Simulation summary

We ran r2SCAN meta-GGA on NaMnO$_2$ [P2/c] (+1.5% uniaxial strain along [001], other dimensions held) and found that its largest spin moment on one atom is 3.626 μB. Experimentally, unstrained NaMnO2 (C2/m) has an ordered moment of 2.92 μB (for Mn). We ran DFT-LDA on KCdCrBr6 [P312] and found that its largest spin moment on one atom is 2.741 μB. We ran GGA-PBEsol on EuHCl [P4/nmm] (-1% uniaxial strain along [110]) and found that its largest spin moment on one atom is 6.633 μB, its energy relative to the unstrained cell is 0.513 meV/atom and its uniaxial stress, positive in tension is -0.846 GPa. We ran rev-vdW-DF2 on MnSnS$_4$ [P2/m] (spins alternating (001) planes) and found that its largest spin moment on one atom is 2.834 μB and its energy relative to the ferromagnetic start is 18.64 meV per Mn atom. When NiOF3 [C2/m] is calculated with r²SCAN+rVV10, the largest spin moment on one atom is 2.047 μB. We ran HSE06 hybrid DFT on Mn$_6$ZnGeN$_2$ [P4/mmm] and found that its largest spin moment on one atom is 3.593 μB. We ran HSE06+D3(BJ) on VSSe [Cm] and found that its largest spin moment on one atom is 1.201 μB. When Na$_2$MnTeO$_6$ [R3] (spins alternating (10-11) planes) is calculated with r2SCAN meta-GGA, the largest spin moment on one atom is 2.820 μB and the energy relative to the ferromagnetic start is -2.40 meV per Mn atom.